Ge3Si (P-4m2)
functional: PBE
lattice constant a: 4.020 Å
lattice constant c: 5.687 Å

In2Ga3AlSbAs5 (Cm)
functional: PBEsol
lattice constant a: 15.48 Å
lattice constant b: 4.128 Å
lattice constant c: 9.940 Å

Zr3Ta4C7 (C2/m), phosphorus replacing carbon (P(C)) (next to 6 Ta), 7.14% P substitution
functional: r2SCAN
lattice constant a: 14.21 Å
lattice constant b: 3.261 Å
lattice constant c: 7.990 Å
mean distance from the doped site to its 6 nearest neighbours: 2.453 Å
change in volume per atom: 3.218 %

GaB4P5 (Cm)
functional: PBEsol
lattice constant a: 11.00 Å
lattice constant b: 3.301 Å
lattice constant c: 8.165 Å

YGa2 (P6/mmm)
functional: PBEsol
lattice constant a: 4.188 Å
lattice constant c: 4.022 Å
experimental value: a = 4.197, c = 4.094 Å (polycrystal, powder X-ray diffraction)

Ga3Se2S (Cm)
functional: PBE+D3(BJ)
lattice constant a: 15.88 Å
lattice constant b: 3.724 Å
lattice constant c: 11.66 Å

HfSeTe (P-6m2), Ta substituting for Hf (next to 6 Te), 12.5% Ta
functional: rev-vdW-DF2
lattice constant a: 3.722 Å
lattice constant c: 13.50 Å
mean distance from the doped site to its 6 nearest neighbours: 2.818 Å
change in volume per atom: -1.399 %

W2SSe3 (P3m1), iron replacing tungsten (Fe(W)) (next to 6 Se), 25% Fe substitution
functional: rev-vdW-DF2
lattice constant a: 3.263 Å
lattice constant c: 12.72 Å
mean distance from the doped site to its 6 nearest neighbours: 2.395 Å
change in volume per atom: -1.829 %

GaBP2 (R3m)
functional: LDA
lattice constant a: 3.488 Å
lattice constant c: 17.47 Å
density: 3.857 g/cm³
mean distance to the nearest neighbour: 2.057 Å
shortest distance between two atoms: 1.946 Å

β-SiC
functional: PBE
lattice constant a: 4.379 Å
density: 3.171 g/cm³
mean distance to the nearest neighbour: 1.896 Å
mean distance from Si to its 4 nearest neighbours: 1.896 Å
experimental value: a = 4.36 Å (3C, 300 K), density 3.21 g/cm³ (β, cubic, theoretical)

Ga5AlP6 (C222), silicon replacing phosphorus (Si(P)) (next to 4 Ga), 1/12 substitution
functional: r2SCAN
lattice constant a: 5.444 Å
lattice constant b: 16.55 Å
lattice constant c: 5.449 Å
mean distance from the doped site to its 4 nearest neighbours: 2.389 Å
change in volume per atom: 0.730 %

Mg2ZnO3 (P-3m1), gallium replacing zinc (Ga(Zn)), 1/4 substitution
functional: PBEsol
lattice constant a: 3.015 Å
lattice constant c: 7.370 Å
mean distance from the doped site to its 6 nearest neighbours: 2.144 Å
change in volume per atom: 2.136 %